First-principles data

When cubic ordered Cd0.75Zn0.25O (P-43m, cubic) ((110)-plane biaxial strain: -0.5%) is calculated with HISS, the mean atomic volume is 14.7 Å³/atom.
When rhombohedral ordered Mg0.5Cd0.5O (R-3m, rhombohedral) is calculated with r²SCAN, the mean atomic volume is 11.2 Å³/atom.
We ran PET-OMAD-S (machine-learned potential) on InAl5Sb6 (P3m1) and found that its mean atomic volume is 29.9 Å³/atom.
Experiment gives unstrained AgInTe2 (I-42d) a volume of 33.02 Å³/atom (diffraction). We ran GAM on AgInTe2 (I-42m) (+1% biaxial strain in the (110) plane) and found that its mean atomic volume is 41.0 Å³/atom.
We ran r2SCAN+D3(BJ) on monoclinic HgAsP (Cm, monoclinic) and found that its mean atomic volume is 24.7 Å³/atom.
We ran r²SCAN on tetragonal Na2NbO3F (I4mm, tetragonal) and found that its mean atomic volume is 13.3 Å³/atom.
We ran mBEEF on tetragonal PtAu2In (P4/mmm, tetragonal) and found that its mean atomic volume is 17.0 Å³/atom.
When tetragonal GaAl2P2As (I-4m2, tetragonal) is calculated with mBEEF, the mean atomic volume is 21.2 Å³/atom.